{"compound": "Sn4SSe2Te", "space_group": "#6", "method": "rev-vdW-DF2", "density [g/cm3]": 5.850, "average nearest-neighbor distance [angstrom]": 2.765, "lattice parameter a [angstrom]": 4.582, "lattice constant b [angstrom]": 4.215, "unit-cell parameter c [angstrom]": 11.65, "β angle of the conventional unit cell [degrees]": 90.00}
{"compound": "AsSbSTe2", "system": "two-dimensional crystal, biaxially strained in plane by +1.5%", "method": "GGA-PBEsol", "average nearest-neighbor distance [angstrom]": 2.797, "distance between the outermost atomic planes [angstrom]": 6.777, "smallest first-neighbour distance of sulfur [angstrom]": 2.684, "longest S–neighbour distance in the first coordination sphere [angstrom]": 2.684}
{"compound": "HfSn2GeO8", "space_group": "#10", "method": "PBEsol0", "calculated lowest direct bandgap [eV]": 3.609}
{"compound": "alpha-gallium(III) oxide", "method": "GGA-PBEsol", "remark": "doubtful: it includes the strain energy of another functional's geometry", "formation energy from the elements [eV atom⁻¹]": -1.92, "experiment": "Ga2O3 (β, monoclinic, C2/m): formation enthalpy = -1089.1 kJ/mol"}
{"compound": "Ti2SnGeO8", "space_group": "#35", "method": "MACE-MPA-0 (machine-learned potential)", "minimum optical phonon frequency ω_min at the Γ point (imaginary modes negative) [1/cm]": 65.50}
{"compound": "titanium niobium molybdenum oxide Ti2NbMoO8", "space_group": "#6", "method": "GGA-PBEsol", "remark": "doubtful", "density of states within about 0.4 eV of the Fermi energy [states/eV per atom]": 0.411, "largest atomic spin magnetic moment [μ_B]": 0.482}
{"compound": "rubidium indium telluride RbInTe2", "space_group": "#140", "method": "HSE06@PBE", "calculated lowest direct bandgap [eV]": 2.084}
{"compound": "KNaH4N2", "space_group": "#6", "system": "at 3 gigapascals", "method": "GGA-PBE", "hole effective mass (harmonic mean over directions) [mₑ]": 1.143}
{"compound": "barium manganese tin oxide Ba2MnSnO6", "space_group": "#164", "system": "+1% [0001] uniaxial strain", "method": "RPBE", "largest atomic spin magnetic moment [μ_B]": 2.766}
{"compound": "ordered W0.5Mo0.5", "space_group": "#65", "system": "under biaxial strain of -1% in the (100) plane", "method": "EAM (force field)", "remark": "without LO-TO splitting", "highest Γ-point phonon frequency [1/cm]": 272}
{"compound": "magnesium cadmium zinc sulfide MgCd2ZnS4", "space_group": "#8", "method": "PBE0", "calculated lowest direct bandgap [eV]": 3.510}
{"compound": "intermetallic IrCo", "space_group": "#166", "system": "(0001) in-plane biaxial strain of -2.4%, no out-of-plane cell relaxation", "method": "GGA-PBE", "density of states within about 0.4 eV of the Fermi energy [states/eV per atom]": 1.210, "largest atomic spin magnetic moment [μ_B]": 1.376}
{"compound": "ZrSiC2", "space_group": "#186", "system": "under biaxial strain of +3% in the (0001) plane", "method": "GGA-PBEsol", "V/N [Å3/atom]": 13.7}
{"compound": "indium gallium aluminum phosphide InGaAl2P4", "space_group": "#160", "system": "under biaxial strain of +0.75% in the (10-10) plane", "method": "GGA-PBEsol", "unit-cell parameter c [angstrom]": 38.93, "density [g/cm3]": 3.457, "average nearest-neighbor distance [angstrom]": 2.389, "smallest first-neighbour distance of aluminum [angstrom]": 2.362, "longest Al–neighbour distance in the first coordination sphere [angstrom]": 2.401, "strain component in the direction normal to (10-10) [%]": -0.515}
{"compound": "Ruddlesden-Popper strontium orthotitanate", "system": "under biaxial strain of +1% in the (110) plane", "method": "PET-OMat-S (machine-learned potential)", "V/N [Å3/atom]": 14.1, "experiment": "unstrained Sr2TiO4 (I4/mmm): volume = 13.58 Å³/atom (diffraction)"}
{"compound": "GaGeSiO6", "space_group": "#3", "system": "under biaxial strain of +0.75% in the (010) plane", "method": "DFT-LDA", "V/N [Å3/atom]": 16.1}
{"compound": "Sc2GeSiO7", "space_group": "#8", "method": "rigid-ion Morse (force field)", "V/N [Å3/atom]": 12.1}
{"compound": "Ga2S2Te", "space_group": "#109", "method": "revPBE", "calculated lowest direct bandgap [eV]": 1.996}
{"compound": "Ba2Ag2PSb", "space_group": "#187", "method": "HSE", "calculated energy gap [eV]": 0.45}
{"compound": "WNb2VO8", "space_group": "Pm", "system": "-3% uniaxial strain along [100]", "method": "GGA-PBEsol", "V/N [Å3/atom]": 11.0}
{"compound": "IrPtS2Te2", "space_group": "#8", "method": "PBE+D3(BJ)", "lattice parameter a [angstrom]": 11.69, "lattice constant b [angstrom]": 3.774, "unit-cell parameter c [angstrom]": 6.570, "density [g/cm3]": 9.781, "average nearest-neighbor distance [angstrom]": 2.498, "β angle of the conventional unit cell [degrees]": 124.2}
{"compound": "GeSn2SiO8", "space_group": "#12", "method": "GGA-PBE", "V/N [Å3/atom]": 10.7}
{"compound": "sodium lithium selenide NaLiSe", "space_group": "#216", "system": "under biaxial strain of -1.5% in the (001) plane", "method": "DFT-LDA", "V/N [Å3/atom]": 20.6}
{"compound": "anatase HfO2", "space_group": "I41/amd", "method": "optB88-vdW", "V/N [Å3/atom]": 14.2, "experiment": "HfO2 (P21/c): volume = 11.53 Å³/atom (diffraction)"}
{"compound": "hafnium titanium nitride Hf2TiN3", "space_group": "#164", "system": "under biaxial strain of +1.5% in the (0001) plane", "method": "revTPSS", "density of states within about 0.2 eV of the Fermi energy [states/eV per atom]": 0.350}
{"compound": "tantalum tungsten sulfide TaWS4", "space_group": "#187", "system": "(0001) in-plane biaxial strain of +3%, no out-of-plane cell relaxation", "method": "rev-vdW-DF2", "density of states within about 0.2 eV of the Fermi energy [states/eV per atom]": 0.440, "E_strained − E_unstrained [meV atom⁻¹]": 27.01, "average in-plane normal stress (+ tensile, − compressive) [GPa]": 7.351}
{"compound": "WCrP2I2", "space_group": "#187", "method": "r2SCAN+rVV10", "calculated energy gap [eV]": 0.00}
{"compound": "Nb2BAs", "space_group": "#194", "method": "GGA-PBE", "remark": "doubtful: it includes the strain energy of another functional's geometry", "formation energy from the elements [eV atom⁻¹]": -0.70}
{"compound": "dhcp Al", "space_group": "P63/mmc", "method": "GGA-PBE", "density [g/cm3]": 2.708, "average nearest-neighbor distance [angstrom]": 2.850, "lattice parameter a [angstrom]": 2.850, "unit-cell parameter c [angstrom]": 9.406, "average distance from the Al site to its 12 nearest neighbors [angstrom]": 2.860, "experiment": "Al (Fm-3m): density = 2.7 g/cm³ (cast)"}
{"compound": "In6Ga2Te7S", "space_group": "#38", "method": "GGA-PBEsol", "V/N [Å3/atom]": 29.3}
{"compound": "SnGe4Si7", "space_group": "Cm", "method": "HSE03", "calculated energy gap [eV]": 0.42}
{"compound": "Li2TaNbO6", "space_group": "R3", "system": "+2.4% uniaxial strain along [11-20]", "method": "RPBE", "calculated energy gap [eV]": 3.38}